DFT results

formula; symmetry; system; observed; method; remark; result
Co3PtNi2; I4_1/amd; -; -; r2SCAN meta-GGA; without LO-TO splitting; highest-frequency Γ mode without LO–TO splitting 274 1/cm
chalcopyrite zinc tin diphosphide; I-42d; tantalum-for-zinc substitution, site fraction 1/8; -; r2SCAN meta-GGA; doubtful: the moment doesn't fit the electron count, so bands are partly filled on this k-mesh; "cell spin magnetic moment 1.368 Bohr magnetons; largest atomic spin magnetic moment 0.579 Bohr magnetons"
TiAl3-type Pd3In; -; arsenic-for-indium substitution, site fraction 1/8; -; DFT (PBEsol); -; mean density of states in a window of roughly ±0.4 eV centred on E_F 0.469 states/eV per atom
Ru5Pt3; Cmm2; -; -; HSE06 hybrid DFT; -; mean density of states in a window of roughly ±0.4 eV centred on E_F 0.917 states/eV per atom
LaY4Au5; -; (110)-oriented film, ~10 Å thick, outermost Au replaced by Ag; -; HSE06 hybrid DFT; doubtful; mean density of states in a window of roughly ±0.2 eV centred on E_F 0.764 states/eV per atom
CrTiSiN; R3m; -; -; PET-OMat-S (machine-learned potential); -; "G_VRH 23.42 GPa; Young's modulus E in the Hill approximation 67.00 GPa; C11 215.4 GPa; C12 98.02 GPa; C13 142.1 GPa; C33 301.4 GPa"
B2 HfRu; Pm-3m; -; volume 16.90 Å³/atom (diffraction); r2SCAN meta-GGA; -; atomic volume 16.8 Å^3/atom
Hf6PdIn2; P-62m; -; -; HSE06 hybrid DFT; -; mean density of states in a window of roughly ±0.4 eV centred on E_F 0.650 states/eV per atom
Bi2AsTe; R-3m; -; -; DFT (PBEsol); without LO-TO splitting; highest-frequency Γ mode without LO–TO splitting 138 1/cm
ordered Sn0.25Ge0.5Si0.25Se1.75S0.25; P1; -; -; DFT (PBEsol); -; electron effective mass m* 0.60 mₑ
Ir2Rh; I4/mmm; (101) facet, 10.5 Å slab; -; vdW-DF3-opt2; -; E_vac − E_F 5.31 eV
MnFe2Al; I4/mmm; cadmium-for-aluminum substitution, site fraction 1/8; -; DFT (PBEsol); doubtful: the moment doesn't fit the electron count, so bands are partly filled on this k-mesh; "cell spin magnetic moment 0.702 Bohr magnetons; largest atomic spin magnetic moment 2.232 Bohr magnetons"
HfPtNiZn; I-4m2; zirconium-for-hafnium substitution, site fraction 1/8; -; r2SCAN meta-GGA; -; mean density of states in a window of roughly ±0.4 eV centred on E_F 0.451 states/eV per atom
Sc5CCl8; C2/m; sulfur-for-chlorine substitution (site 2 of 4), site fraction 1/16; -; DFT (PBEsol); -; substitution energy 0.52 eV
Cs2BaCd2Te4; C2/m; (010) facet, 9.4 Å slab; -; PBEsol+D3(BJ); -; calculated direct band gap 1.138 eV
CaMgGa2; Fm-3m; zinc-for-magnesium substitution, site fraction 1/8; -; r2SCAN meta-GGA; -; "cell parameter a 6.942 angstrom; average distance from the dopant site to its 8 nearest neighbors 2.968 angstrom; ΔV_atom/V_atom -1.137 %"